Benchmark for SrAu5 (P6/mmm)

Lattice constant a: calculated: PBEsol 5.595 Å; LDA 5.535 Å; PBE 5.691 Å; r2SCAN 5.664 Å | lab: 5.627 Å (diffraction)
Volume: calculated: r2SCAN 21.32 Å³/atom; SevenNet-0 (machine-learned potential) 22.08 Å³/atom; HSE06 21.49 Å³/atom; HSE12 21.49 Å³/atom; AM05 21.07 Å³/atom; MS2 20.68 Å³/atom; SCAN+rVV10 20.56 Å³/atom; PBEsol 20.68 Å³/atom; MACE-MPA-0 (machine-learned potential) 22.08 Å³/atom; vdW-DF2 24.55 Å³/atom; PET-OMat-S (machine-learned potential) 21.91 Å³/atom; PBE 21.88 Å³/atom; r2SCAN+rVV10 20.92 Å³/atom; LDA 20.16 Å³/atom | lab: 21.10 Å³/atom (diffraction)
Lattice constant c: calculated: r2SCAN 4.635 Å; PBEsol 4.574 Å; PBE 4.677 Å; LDA 4.537 Å | lab: 4.616 Å (diffraction)